Computed values

PBE run on trigonal Te [P3221], (0001) surface, 7.9 Å film (remark: doubtful: it includes the strain energy of another functional's geometry) finished: E_surf = 0.61 J/m^2
PBEsol run on LiGaS2, (11-20) film, about 8 Å thick (on the ordered crystal's own axes), with Te for the outermost S finished: electron affinity (EA) = 4.11 eV
PBEsol run on KNaNb₂O₆ (potassium sodium niobium oxide) [P4/mmm, no. 123] (remark: doubtful: the cell and its end members may not have kept one structure) finished: mixing energy relative to NaNbO₃ and KNbO₃ in the P4/mbm structure = 7.407 meV per atom
PBE+D3(BJ) run on 3R-MoSSe [R3m, no. 160], sheet, 1 layer (remark: doubtful) finished: CBM effective mass = 0.55 m_e
PBE run on NbFeSb (niobium iron antimonide) [F4̄3m, no. 216], (110) slab, 4.2 Å film (remark: doubtful) finished: ⟨dNN⟩ = 2.354 angstrom, z_max − z_min of the slab's atomic positions = 2.624 angstrom, smallest interatomic separation = 2.226 angstrom
r2SCAN run on InSbTe₃, Bi incorporated on the Te sublattice (next to 3 In and 3 Sb) in a sheet, 1 in 12 (remark: doubtful: it includes the strain energy of another functional's geometry) finished: energy of substitution = 1.13 eV
SevenNet-l3i5 (machine-learned potential) run on anatase-type IrO₂ finished: average volume per atom = 12.6 Å^3/atom; vs experiment: IrO2 (P42/mnm): volume 10.68 Å³/atom (diffraction)
r²SCAN+rVV10 run on CaPd₂P₂ (calcium palladium phosphide) [I4/mmm, no. 139], (100) slab, 8.2 Å film (remark: doubtful) finished: D(E) averaged from about 0.2 eV below to about 0.2 eV above EF = 0.353 states/eV per atom
PBEsol run on SiGe [P3m1, no. 156], neutral Ge vacancy (next to 1 Ge and 3 Si), 32-atom cell (remark: doubtful) finished: total magnetization of the cell = 0.327 μB, maximum spin magnetic moment on a single atom = 0.021 μB
PBEsol run on InGa₂N₃ (indium gallium nitride) [Cmc2₁, no. 36], (100) slab, 5.0 Å film finished: VBM depth below vacuum = 5.97 eV
PET-MAD-S 1.6 (machine-learned potential) run on Hf₂Zr₃SiCN₃ [Imm2, no. 44] finished: formation energy per atom = -1.38 eV per atom
PBE run on Be2Cu [Fd-3m], Pd substituting for Cu, 6.25% Pd finished: D(E) averaged from about 0.4 eV below to about 0.4 eV above EF = 0.161 states/eV per atom